Simulation summary

[HSE] orthorhombic Sc3PdO (scandium palladium oxide) [Cmcm, #63], (110) facet, 12.7-Å-thick slab: computed energy band gap = 0.0 eV
[r²SCAN] tetragonal Y-Ag-Zn compound Y3AgZn2 [P4/mmm, #123], (101) facet, 6.7-Å-thick slab: specific surface energy = 1.4 J/m²
[r²SCAN+SOC] CaAuGa6 [P4/mmm]: electronic density of states near the Fermi level (within about 0.4 eV) = 0.267 states/eV per atom
[HSE] hexagonal As1 N2 P1 V4 [P-6m2, #187]: computed energy band gap = 0.0 eV
[GGA-PBEsol] Ti-Co-Al compound TiCoAl4, film with its surfaces parallel to the (010) planes, around 10 Å in thickness, indices relative to the ordered structure's axes, outermost Al exchanged for Pt: workfunction = 4.7 eV
[HSE] orthorhombic Mo-Pd compound MoPd5 [Cmmm, #65], (010) facet, 17.4-Å-thick slab: workfunction = 4.4 eV
[HSE12s] V-W-Cr compound V3W3Cr2, film with its surfaces parallel to the (010) planes, ~8 Å slab cut parallel to {110} of the tetragonal parent structure, with Ta occupying the outermost V sites: workfunction = 5.0 eV
[HSE] tetragonal Ru-Rh-Ni-Al compound Ru2RhNi2Al5 [P4mm, #99], (110) facet, 4.2-Å-thick slab: workfunction = 4.8 eV
[r²SCAN] Pu2SbP [P4/mmm]: V/N = 27 A^3/atom
[MS0] orthorhombic Cl1 O2 Pb1 Sb1 [Cmcm, #63]: V/N = 19 A^3/atom; vs experimental value: volume = 18.69 Å³/atom (diffraction)
[SevenNet-0 (machine-learned potential)] monoclinic Bi1 F1 O3 S1 [P2_1/m, #11], (001) facet, 12.9-Å-thick slab: specific surface energy = 0.3 J/m²
[GGA-PBEsol] NiAl2O4 [I41/amd], Pb substituting for Al, 1 in 8: ΔE_sub = 7.1 eV
[DFT-LDA] trigonal Zn-Al compound Zn2Al7 [P-31m, #162], zinc-site cadmium (Cd_Zn), 1/6 substitution (remark: doubtful): electronic density of states near the Fermi level (within about 0.4 eV) = 0.332 states/eV per atom
[r²SCAN] orthorhombic Ag1 Cl1 Hg1 S1 [Pmma, #51]: ΔEf = -0.5 eV/atom
[DD-r²SCANH] rhombohedral B2 O6 Ra1 Sn1 [R-3, #148], oxygen-site nitrogen (N_O), 1/18 substitution: computed maximum gap around the Fermi energy = 5.482 eV, computed occupied-unoccupied gap = 5.482 eV, net spin magnetic moment per cell = 1 Bohr magnetons, largest local magnetic moment (spin contribution) = 0.532 Bohr magnetons
[GGA-PBEsol] Ga2Al3N2P3 [P1]: computed occupied-unoccupied gap = 0.000 eV